Computed values

ordered LaNiSn0.5Si0.5N (space group P4mm) (m/n superlattice, m = 1, n = 1) was studied in SevenNet-0 (machine-learned potential), where its E_f equals -0.81 eV/atom.
Within PBEsol+D3(BJ), Cs3Ag2I (cesium silver iodide) (space group P4/mmm) (remark: doubtful: it includes the strain energy of another functional's geometry) is found to have an E_f of -0.42 eV/atom.
AsPSiZn (space group P-4) (m/n superlattice, m = 2, n = 2) was studied in PET-OMAD-S+D3(BJ) (machine-learned potential), where its E_f equals -0.20 eV/atom.
intermetallic LiNbFePb (space group F-43m) was studied in HSE06, where its E_f equals 0.37 eV/atom.
CsPbP (cesium lead phosphide) (space group R3m) was studied in WC (remark: doubtful: it includes the strain energy of another functional's geometry), where its E_f equals -0.29 eV/atom.
Within r²SCAN, CrP (chromium phosphide) (space group P6_3/mmc) is found to have an E_f of -0.41 eV/atom. In experiments on CrP (Pnma), the formation enthalpy is -106.7 kJ/mol (298 K).
L12 MnNi3 was studied in LDA, where its E_f equals -0.03 eV/atom.
Within r²SCAN, Li2Lu2Pd2SiGe (space group R3m) (2 + 2 superlattice) is found to have an E_f of -0.75 eV/atom.
Within MACE-MPA-0 (machine-learned potential), intermetallic TiNbNi2Cu2 (space group P-3m1) is found to have an E_f of -0.16 eV/atom.
intermetallic MnFePt2Ni4 (space group P-4m2) (m/n superlattice, m = 2, n = 2) was studied in r²SCAN, where its E_f equals -0.26 eV/atom.
Within MACE-MPA-0 (machine-learned potential), NbMoRu2Co2 (space group P-3m1) (2 + 2 superlattice) is found to have an E_f of -0.10 eV/atom.
Within HSE06, full-Heusler Co2MnSn (remark: doubtful: it includes the strain energy of another functional's geometry) is found to have an E_f of -0.13 eV/atom. When it is measured, the formation enthalpy is -62.41 kJ/mol (powder, 298 K, high-temperature direct synthesis calorimetry).
Within PBEsol, intermetallic Pt2Rh2CuAl3 (space group Pmmm) (m/n superlattice, m = 3, n = 3) is found to have an E_f of -0.82 eV/atom.
Within r²SCAN, Ir4Rh (space group I4/m) is found to have an E_f of -0.01 eV/atom.
Within r²SCAN, ordered RuSi0.5Ge0.5 (space group Fm-3m) (m/n superlattice, m = 1, n = 1) is found to have an E_f of -0.41 eV/atom.
PdPtZn2O4 (palladium platinum zinc oxide) (space group R-3m) (m/n superlattice, m = 2, n = 2) was studied in LDA (remark: doubtful: it includes the strain energy of another functional's geometry), where its E_f equals -1.16 eV/atom.
Within optB88-vdW, intermetallic Ti5V (space group P-62m) (remark: doubtful: it includes the strain energy of another functional's geometry) is found to have an E_f of 0.07 eV/atom.
Within r²SCAN, intermetallic CrFeCoRu (space group I-4m2) (m/n superlattice, m = 3, n = 3) (remark: doubtful) is found to have an E_f of 0.12 eV/atom.
Lu2NbVCo8 (space group P-4m2) (1 + 1 superlattice) was studied in WC (remark: doubtful: it includes the strain energy of another functional's geometry), where its E_f equals -0.15 eV/atom.
Within SevenNet-0 (machine-learned potential), ordered ZnInAsSe0.5S0.5 (space group Pm) (m/n superlattice, m = 2, n = 2) is found to have an E_f of -0.43 eV/atom.
ordered CsBa0.5Sr0.5Sb (space group Pmma) (m/n superlattice, m = 2, n = 2) was studied in LDA (remark: doubtful: it includes the strain energy of another functional's geometry), where its E_f equals -0.90 eV/atom.
ordered ScAs0.5Sb0.5 (space group R-3m) was studied in r2SCAN+rVV10 (remark: doubtful: it includes the strain energy of another functional's geometry), where its E_f equals -1.36 eV/atom.
TaNbMn2Ni4 (space group P4/mmm) (1 + 1 superlattice) was studied in PET-OMat-S (machine-learned potential), where its E_f equals -0.18 eV/atom.
TiMnCo4Sn2 (space group P4/mmm) (1 + 1 superlattice) was studied in r²SCAN, where its E_f equals -0.27 eV/atom.
Within HSE06, Pd6AlIn (space group R-3m) (2 + 2 superlattice) is found to have an E_f of -0.67 eV/atom.
Within PBEsol, ZrPtSi2 (space group Cmcm) is found to have an E_f of -0.91 eV/atom.
Within r²SCAN, ordered K0.5Rb0.5BrF (space group Cmme) (m/n superlattice, m = 2, n = 2) is found to have an E_f of -2.03 eV/atom.
Within PBEsol, Fe4MnCoPt4Ni2 (space group P4mm) (2 + 2 superlattice) is found to have an E_f of -0.09 eV/atom.
MnCoSi (manganese cobalt silicide) (space group Pnma) was studied in HSE06 (remark: doubtful), where its E_f equals -0.35 eV/atom.
Within LDA, MgCdZnHgSe4 (space group Pm) (2 + 2 superlattice) (remark: doubtful: it includes the strain energy of another functional's geometry) is found to have an E_f of -0.63 eV/atom.
Within PBEsol, intermetallic Ir3Ni2 (space group R-3m) is found to have an E_f of 0.03 eV/atom.
Within PBEsol, HgRu2P (mercury ruthenium phosphide) (space group Cmcm) is found to have an E_f of -0.20 eV/atom.